First-principles data

Task: estimate the PBEsol result for corundum-type Mg4Ta2O9 (ordered, space group P-3c1, 50% unlike pairs).
Answer: volume 10.8 Å³ per atom
As measured, Mg4Ta2O9 (P-3c1) has a volume of 10.82 Å³/atom (diffraction).

Task: estimate the r2SCAN result for Hg2Be3Se3Te2 (Cm) (+1% uniaxial strain along [010]).
Answer: volume 23.8 Å³ per atom

Task: estimate the SevenNet-0 (machine-learned potential) result for ordered AgBa0.5Sr0.25Ca0.25Bi (C2/m).
Answer: volume 31.6 Å³ per atom

Task: estimate the PET-OMAD-S (machine-learned potential) result for In8Pb3 (C2/m) (remark: doubtful: it relaxed to a cell whose proportions differ from the given one's by over 8%).
Answer: volume 27.0 Å³ per atom

Task: estimate the PET-OMAD-S (machine-learned potential) result for Lu3AlO6 (Cmc2_1) (ε_biax = +3.6% in the (100) plane).
Answer: volume 13.0 Å³ per atom

Q: What does MACE-MPA-0 (machine-learned potential) give for CdZnSnO4 (Pmma) (uniaxial strain ∥ [001]: -3%)?
A: The volume is 13.3 Å³ per atom.

Q: What does PET-OMat-S (machine-learned potential) give for Ag5Pd3 (Amm2)?
A: The volume is 16.8 Å³ per atom.

Task: estimate the PBEsol result for BiTlF6 (Fm-3m) (+2.4% uniaxial strain along [001]).
Answer: volume 21.8 Å³ per atom

Q: What does MS-PBEl give for LuGe (Cmcm)?
A: The volume is 20.8 Å³ per atom.

Q: What does r2SCAN+D3(BJ) give for C17H15NO4 (P1) (pressurized to 1.5 GPa)?
A: The volume is 8.5 Å³ per atom.
Experimentally, C17H15NO4 (P1) at ambient pressure has a volume of 10.02 Å³/atom (293 K, diffraction).

Task: estimate the PBEsol result for Re2IrNi3Ga2 (P-4m2).
Answer: volume 12.7 Å³ per atom

Q: What does PET-MAD-S 1.6 (machine-learned potential) give for Ir4MgZnTi2 (I4/mmm)?
A: The volume is 14.3 Å³ per atom.

Task: estimate the r2SCAN result for CaIn2SiO6 (Cc).
Answer: volume 13.1 Å³ per atom

Q: What does rVV10 give for Nb2MoReSe8 (P3m1) (ε_biax = -1% in the (0001) plane)?
A: The volume is 21.8 Å³ per atom.

Q: What does r2SCAN+D3(BJ) give for YAlCl6 (C2) (ε_biax = -2% in the (001) plane)?
A: The volume is 25.0 Å³ per atom.

Q: What does HSE06 give for ordered Zn2Sn0.5Si0.5O4 (P3m1)?
A: The volume is 11.6 Å³ per atom.

Task: estimate the r2SCAN+rVV10 result for Ca2Ag2CuNi7 (Pm).
Answer: volume 13.7 Å³ per atom

Task: estimate the PBEsol result for ZnIrH6 (R-3).
Answer: volume 7.2 Å³ per atom

Task: estimate the PBEsol result for ordered Cd0.75Zn0.25 (Fm-3m).
Answer: volume 19.8 Å³ per atom

Q: What does PBEsol give for Fe4CoIn2 (R-3m) (uniaxial strain ∥ [0001]: +0.75%)?
A: The volume is 13.4 Å³ per atom.

Task: estimate the HSE06 result for Mn4VPtC2 (Immm).
Answer: volume 9.9 Å³ per atom

Q: What does PBEsol give for Mg2GeO4 (I-42d) (ε_biax = +3% in the (001) plane)?
A: The volume is 12.5 Å³ per atom.
Measurements on unstrained Mg2GeO4 (Fd-3m) find a volume of 10.01 Å³/atom (diffraction).

Q: What does PBEsol give for Ru2NiAl2 (I4mm) (uniaxial strain ∥ [001]: +1.2%)?
A: The volume is 12.7 Å³ per atom.

Task: estimate the PET-OMAD-S (machine-learned potential) result for Ca8Co (Fm-3m) (+1.5% uniaxial strain along [110]).
Answer: volume 36.7 Å³ per atom

Q: What does MACE-MPA-0 (machine-learned potential) give for ZrPtSi (Pnma) (uniaxial strain ∥ [100]: +2.4%)?
A: The volume is 16.7 Å³ per atom.
Experiment gives unstrained ZrPtSi (Pnma) a volume of 16.17 Å³/atom (295 K, diffraction).

Task: estimate the r2SCAN result for Ag2CuAl4 (R3m) (ε_biax = -1% in the (0001) plane).
Answer: volume 15.3 Å³ per atom

Task: estimate the PBEsol result for V2MoCrN4 (P-6m2).
Answer: volume 8.6 Å³ per atom

Task: estimate the MACE-MPA-0 (machine-learned potential) result for RbK4AgAs2 (R-3m).
Answer: volume 33.6 Å³ per atom

Q: What does PET-OMat-S (machine-learned potential) give for SmIr3B (Pm-3m) (ε_biax = +0.75% in the (001) plane)?
A: The volume is 15.6 Å³ per atom.

Task: estimate the HSE06 result for C54 TiGe2 (Fddd) (ε_biax = +0.5% in the (010) plane).
Answer: volume 15.8 Å³ per atom
Experimentally, unstrained TiGe2 (Fddd) has a volume of 15.97 Å³/atom (diffraction).

Q: What does PBEsol give for TaBi2 (Pnma)?
A: The volume is 24.0 Å³ per atom.

Task: estimate the PBEsol result for brownmillerite Sr2In2O5 (ε_biax = -0.8% in the (100) plane).
Answer: volume 15.4 Å³ per atom
As measured, unstrained Sr2In2O5 (Ima2) has a volume of 15.46 Å³/atom (diffraction).